First-principles data

Task: estimate the HSE06 hybrid DFT result for In₆GaPAs₆ [R3m] (remark: doubtful: the gap is so narrow that the bands may be inverted).
Answer: directionally averaged hole effective mass (harmonic mean) 0.071 m0

Q: What does DFT (PBEsol) give for Mn₇Al₂ [P3̄m1] (remark: doubtful)?
A: The lowest optical phonon frequency at Γ (imaginary shown as negative) is 144.3 cm^-1.

Task: estimate the N12 result for Ta5Pt [C2/m] (-0.75% biaxial strain in the (100) plane).
Answer: density of states N(E) averaged over approximately E_F ± 0.2 eV 0.657 states/eV per atom, strain energy E_s 2.075 meV/atom and ⟨σ_∥⟩ (tension positive) -2.417 GPa

Q: What does HSE06 hybrid DFT give for La₆IrO₁₂ [R3̄] (uniaxially strained by +2.4% along [0001], zero transverse strain)?
A: The mean nearest-neighbor separation is 2.193 angstrom, the minimum first-shell coordination distance d_min of La is 2.335 angstrom and the distance from La to its farthest first-shell neighbor is 2.769 angstrom.

Task: estimate the rVV10 result for hexagonal Sb2Te [P-3m1] (+3% biaxial strain in the (0001) plane) (remark: without LO-TO splitting).
Answer: top zone-centre optical mode 151 cm^-1
When Sb2Te (P-3m1) is measured, the highest zone-centre phonon is 162 cm⁻¹ (film, Raman at room temperature).

Task: estimate the SevenNet-l3i5 (machine-learned potential) result for ordered In₀.₅Al₀.₅Sb₀.₇₅As₀.₂₅ [P4̄m2].
Answer: V/N 31.7 Å3/atom

Task: estimate the DFT (PBEsol) result for Ti₂Ru₃P₂ [R3m].
Answer: V/N 13.9 Å3/atom

Task: estimate the DFT (PBEsol) result for ordered Zr₀.₅Hf₀.₅GeO₄ [Immm] (at a pressure of 5 GPa) (remark: without LO-TO splitting).
Answer: top zone-centre optical mode 815 cm^-1